DFT-PBEsol gives Mo3Al (No. 71) a bulk modulus of 229 GPa.

DFT-PBE gives TiCoAg2 (No. 99) a density of states within about 0.2 eV of the Fermi level of 0.656 states/eV per atom and a mean Fermi velocity of 3.339 10⁵ m/s.

DFT (LDA) gives KNaTe (No. 129) a static dielectric constant of 8.3.

DFT-PBEsol gives rocksalt SrS a theoretical smallest direct gap of 2.807 eV. As measured, it has a smallest direct gap of 4.83 eV (NaCl type, single crystal, 2 K, direct gap at X point).

DFT-PBEsol gives PbGeSeTe (No. 160) (remark: without LO-TO splitting) a highest zone-center phonon of 153 cm⁻¹.

SevenNet-l3i5 (machine-learned potential) gives A15 Nb3Au a volume of 18.2 Å³ per atom. Experimentally, Nb3Au (Pm-3n) has a volume of 17.56 Å³/atom (diffraction).

vdW-DF2 predicts that ordered Sc0.5In0.5N (No. 166) has a bulk modulus of 145 GPa.

LDA+SOC gives VB2 (P6/mmm) (on the lattice of TaB2) a density of states within about 0.2 eV of the Fermi level of 0.596 states/eV per atom and a mean Fermi velocity of 3.769 10⁵ m/s.

DFT-PBEsol gives Al2Cu (No. 164) a bulk modulus of 105 GPa. As measured, Al2Cu (I4/mcm) has a bulk modulus of 113.4 GPa (4.2 K, ultrasonic pulse-echo).

DFT (LDA) gives Ni3Sc2S2 (R-3m) a volume of 14.0 Å³ per atom.

PET-OMAD-S (machine-learned potential) gives B2 TiRu (No. 221) a shear modulus (Hill average) of 103.1 GPa, a Young's modulus (Hill average) of 265.0 GPa, an elastic constant C11 of 396.4 GPa, an elastic constant C12 of 110.9 GPa, an elastic constant C44 of 82.68 GPa and a Poisson's ratio (Hill average) of 0.286.

DFT-PBEsol predicts that pyrite-type OsTe2 (remark: doubtful) has a density of states within about 0.4 eV of the Fermi level of 0.102 states/eV per atom.

rSCAN predicts that zincblende BeTe has a volume of 22.6 Å³ per atom.

DFT (LDA) predicts that ilmenite-type MgSnO3 (R-3) has a hole mass (harmonic mean over directions) of 1.808 m_e.

PBE0@PBE gives α-GeTe (R3m) (+1% biaxial strain in the (11-20) plane) a theoretical smallest direct gap of 1.296 eV.

DFT-PBEsol gives MgCN2 (No. 166) ((0001) biaxial strain, ε = -1.2%) a theoretical band gap of 3.54 eV.

DFT-PBEsol gives rock-salt CaSe (Fm-3m) (-1.2% biaxial strain in the (001) plane) a theoretical smallest direct gap of 2.773 eV. Experiment gives unstrained CaSe (Fm-3m) a smallest direct gap of 4.9 eV.

GLLB-SC predicts that α-BeSO4 ((001) biaxial strain, ε = +2.4%) has an electron effective mass of 0.66 electron masses.

PET-OMat-S (machine-learned potential) gives ordered CdS0.5Se0.5 (No. 156) a formation energy of -0.63 eV per atom.

DFT-r2SCAN gives Ta2IrCu (I4/mmm) a lowest optical phonon at the zone centre (negative if imaginary) of 105.9 cm⁻¹.

EAM (force field) predicts that B2 CuPd (Pm-3m) has an elastic constant C11 of 126.6 GPa, an elastic constant C12 of 146.1 GPa and an elastic constant C44 of 80.21 GPa.

PET-MAD-S 1.6 (machine-learned potential) gives V2AlC MAX phase (under 12 GPa) a volume of 11.1 Å³ per atom.

DFT-PBEsol predicts that YN (No. 225) (using the ScN cell parameters) has a mean distance to the nearest neighbour of 2.236 Å and a mean distance from the Y site to its 6 nearest neighbours of 2.236 Å.

DFT (LDA) gives ordered Mg0.5Cd0.5Se (No. 156) (using the MgZnSe2 cell parameters) an electron effective mass of 0.13 electron masses.